{"compound": "chalcopyrite CuGaS2", "method": "r²SCAN+D3", "C33 [GPa]": 123, "C44 [GPa]": 54.9, "C66 [GPa]": 55.4}
{"compound": "B1 MgS", "measured": "volume 17.61 Å³/atom (diffraction)", "method": "MACE-MPA-0 (a learned potential that was trained on PBE), at its own relaxed structure and not DFT's", "mean atomic volume [Å³ per atom]": 17.7}
{"compound": "Li2B4O7", "space_group": "I41cd, #110", "method": "PBE, Reuss's bound, as under hydrostatic pressure", "bulk modulus [GPa]": 36}
{"compound": "green phase BaTm2CuO5", "measured": "volume 13.28 Å³/atom (diffraction)", "method": "BLYP", "mean atomic volume [Å³ per atom]": 14.1}
{"compound": "thiospinel MnCr2S4", "method": "BLYP", "formation energy per atom [eV per atom]": -0.78}
{"compound": "infinite-layer LaNiO2", "method": "vdW-DF2", "bulk modulus [GPa]": 129}
{"compound": "alpha-BeSO4", "method": "PBE", "calculated VBM–CBM gap [eV]": 6.89}
{"compound": "cubic spinel ZnGa2O4", "measured": "Young's modulus 227 GPa (polycrystal)", "method": "BLYP", "shear modulus of a randomly oriented polycrystal [GPa]": 76.7, "polycrystalline Young's modulus E [GPa]": 198, "polycrystalline Poisson's ratio ν": 0.289, "C11 [GPa]": 219, "C12 [GPa]": 125, "C13 [GPa]": 125}
{"compound": "B11 TiAg", "space_group": "P4/nmm", "measured": "a = 4.11 Å (tP4)", "method": "MS2", "unit cell dimension a [Å]": 2.899, "cell parameter along the c axis [Å]": 8.024}
{"compound": "Ta3N5", "space_group": "Cmcm, #63", "measured": "Ta3N5 (orthorhombic Ta3N5, Cmcm): highest zone-centre phonon 910 cm⁻¹ (film, 300 K, Raman spectroscopy)", "method": "PET-OMat, harmonic, on a structure that the potential relaxed and DFT didn't", "remark": "without LO-TO splitting", "maximum zone-center phonon frequency (no LO-TO splitting) [1/cm]": 875}
{"compound": "LiIn", "space_group": "Fd-3m, #227", "measured": "C11 55.89 GPa (single crystal, 293 K, ultrasonic), C12 41.69 GPa (single crystal, 293 K, ultrasonic)", "method": "HSEsol", "shear modulus of a randomly oriented polycrystal [GPa]": 23.1, "polycrystalline Young's modulus E [GPa]": 58.8, "polycrystalline Poisson's ratio ν": 0.271, "C11 [GPa]": 55.1, "C12 [GPa]": 36.7, "C13 [GPa]": 36.7}
{"compound": "CsCl-type CsBr", "measured": "a = 4.29 Å (cubic CsCl type, quoted experimental value)", "method": "PBE0", "unit cell dimension a [Å]": 4.351}
{"compound": "OsO4", "space_group": "C2/c, #15", "measured": "OsO4 (C2): volume 16.43 Å³/atom (diffraction)", "method": "r²SCANh", "mean atomic volume [Å³ per atom]": 16.2}
{"compound": "Pb4(BO3)2(SO4)", "space_group": "P21/c, #14", "system": "on the r2SCAN structure", "measured": "band gap 4.03 eV (monoclinic)", "method": "G₀W₀@PBE", "calculated VBM–CBM gap [eV]": 4.78}
{"compound": "ThCr2Si2-type BaPd2As2", "method": "r²SCAN+rVV10", "formation energy per atom [eV per atom]": -0.84}
{"compound": "h-YInO3", "system": "on the r2SCAN+rVV10 structure", "method": "r2SCAN", "electronic dielectric constant": 4.05}
{"compound": "HoPt3", "space_group": "Pm-3m, #221", "measured": "volume 16.71 Å³/atom (diffraction)", "method": "LAK", "mean atomic volume [Å³ per atom]": 17.8}
{"compound": "orthorhombic YFeO3", "space_group": "Pnma, #62", "method": "LDA", "formation energy per atom [eV per atom]": -2.75}
{"compound": "Ni3(BO3)2 kotoite", "method": "revPBE+D3", "remark": "D3 may have made this false", "static εr": 9.9}
{"compound": "half-Heusler TiCoSn", "method": "HSE06", "Ti spin moment [μ_B]": 0.68, "Co spin moment [μ_B]": 1.81}
{"compound": "Ti5Ge3", "space_group": "P63/mcm, #193", "measured": "volume 16.06 Å³/atom (diffraction)", "method": "PET-OMATPES (a learned potential that was trained on r²SCAN), at its own relaxed structure and not DFT's", "mean atomic volume [Å³ per atom]": 16.1}
{"compound": "γ-CuCl", "system": "on the r2SCAN structure", "measured": "refractive index 1.9613 (at 632.8 nm)", "method": "r²SCAN with independent particles and G0W0's gap", "remark": "at long wavelengths", "refractive index": 2.04, "birefringence δ": 0.000}
{"compound": "EuSe2", "space_group": "I4/mcm, #140", "measured": "a = 6.396, c = 7.859 Å (tetragonal, single crystal, 273 K, single-crystal X-ray diffraction)", "method": "rVV10", "unit cell dimension a [Å]": 6.427, "cell parameter along the c axis [Å]": 7.666}
{"compound": "CuV2S4", "space_group": "Fd-3m, #227", "method": "r²SCAN+rVV10", "formation energy per atom [eV per atom]": -1.01}